compound & symmetry & case & method & remark & result & expt. \\
\hline
sulphuryl chloride & Fdd2 & at 1 GPa & HLE17 & - & computed band gap 4.48 eV & - \\
Zn$_{3}$AsCl$_{2}$Br & Pm & - & MACE-MPA-0 (machine-learned potential) & - & bulk modulus 23 GPa & - \\
Re$_{7}$Fe & Fm$\bar{3}$m & - & MACE-MPA-0 (machine-learned potential) & - & longitudinal speed of sound in a polycrystal 4.931 km/s; transverse speed of sound in a polycrystal 2.526 km/s; elastic Debye temperature 344.2 K & - \\
ZnBi$_{2}$ & P$\bar{3}$m1 & +3.6% shear strain between [1-100] and [0001] & r2SCAN & - & mean distance to the nearest neighbour 2.792 Å; shortest distance from Bi to its first shell of neighbours 2.792 Å; longest distance from Bi to its first shell of neighbours 3.096 Å & - \\
BaSrZr$_{3}$O$_{8}$ & Cm & - & r2SCAN & - & computed band gap 4.39 eV & - \\
six-layer hexagonal barium ruthenate & - & - & PBEsol & - & volume 12.9 Å³/atom & BaRuO3 (R-3m): volume = 13.78 Å³/atom (diffraction) \\
Y$_{2}$FeC & Immm & +1% biaxial strain in the (001) plane & SOGGA & - & density of states within about 0.2 eV of the Fermi level 0.814 states/eV per atom; mean Fermi velocity 2.815 10⁵ m/s; spin polarisation near the Fermi level 5.32 %; largest spin moment on one atom 0.961 μB; energy relative to the unstrained cell 2.681 meV/atom; mean in-plane stress, positive in tension 2.115 GPa & - \\
Be$_{8}$CoIrAl$_{2}$ & P$\bar{4}$m2 & at 6 GPa & PBEsol & - & onset of strong absorption (10 per μm) 1.080 eV; reflectance at 589 nm 49.04 %; refractive index at 589 nm 4.770; extinction coefficient at 589 nm 2.038; refractive index at 193 nm 2.063; extinction coefficient at 193 nm 2.636 & - \\
Ca3ScNSb2 & Immm & +1% uniaxial strain along [010], other dimensions held & MACE-MPA-0 (machine-learned potential) & - & energy relative to the unstrained cell 0.803 meV/atom; uniaxial stress, positive in tension 1.045 GPa & - \\
NbPd$_{5}$Si & P4/mmm & - & PET-OMat-S (machine-learned potential) & - & bulk modulus 173 GPa & - \\
Sr3V2O8 & C2 & - & PBEsol & doubtful & mean electron effective mass 2.03 m_e & - \\
LiLaNiSi & F$\bar{4}$3m & - & HSE06 & - & volume 17.0 Å³/atom & - \\
ZnGaF$_{5}$ & Immm & -3% uniaxial strain along [100] & PET-MAD-S 1.6+D3(BJ) (machine-learned potential) & - & energy relative to the unstrained cell 8.452 meV/atom; uniaxial stress, positive in tension -7.606 GPa & - \\
FeCr2S4 & Fd-3m & +1% uniaxial strain along [001] & HSE06 & - & largest spin moment on one atom 3.384 μB & unstrained FeCr2S4 (Fd-3m): ordered moment = 4.2 μB (powder, for Fe, neutron diffraction) \\
Ca$_{2}$Rh$_{3}$Pt & R$\bar{3}$m & at 5 GPa & r2SCAN-L & - & density of states within about 0.2 eV of the Fermi level 0.763 states/eV per atom & - \\
monoclinic iron orthoniobate & P2/c & +2% biaxial strain in the (001) plane & HSE06 & - & largest spin moment on one atom 4.237 μB & - \\
Rb$_{4}$CuAgP$_{2}$ & C2/m & C2/m order with 33% unlike pairs & HSE06 & - & density 3.857 g/cm³; mean distance to the nearest neighbour 2.919 Å; lattice constant a 14.48 Å; lattice constant b 10.40 Å; lattice constant c 9.922 Å; β of the conventional cell 96.27 ° & - \\
Cr$_{2}$Se$_{2}$ClI & Pmm2 & +3% biaxial strain in the (001) plane & LDA & - & net magnetic moment 1.00 μB/atom & - \\
Ir$_{8}$Li$_{3}$ZnGe$_{4}$ & I4/mmm & - & MACE-MPA-0 (machine-learned potential) & - & formation energy -0.22 eV/atom & - \\
Ru$_{2}$Ir$_{9}$Co & P4/mmm & +2.4% biaxial strain in the (001) plane & MS1 & - & density of states within about 0.4 eV of the Fermi level 0.914 states/eV per atom; spin polarisation near the Fermi level 6.37 % & - \\
HfZrTaS6 & - & sheet, +2.4% biaxial strain in its plane & HSE06 & doubtful & work function 5.21 eV & - \\
magnetite (ferrosoferric oxide) & - & -1% uniaxial strain along [110] & PBEsol & - & density of states within about 0.4 eV of the Fermi level 0.506 states/eV per atom; spin polarisation near the Fermi level -66.48 %; largest spin moment on one atom 3.487 μB; energy relative to the unstrained cell 0.525 meV/atom; uniaxial stress, positive in tension -1.605 GPa & unstrained Fe3O4 (Fd-3m): ordered moment = 3.7 μB (powder, for Fe, 298 K, B (octahedral) site, room temperature uncertain) \\
B20 manganese monogermanide & - & spins tetrahedral & AM05 & doubtful: it includes the strain energy of another functional's geometry & energy relative to the parallel start 40.67 meV per Mn atom & - \\
LaZrPd$_{2}$Ge$_{2}$ & P$\bar{3}$m1 & - & vdW-DF2 & - & volume 22.0 Å³/atom & - \\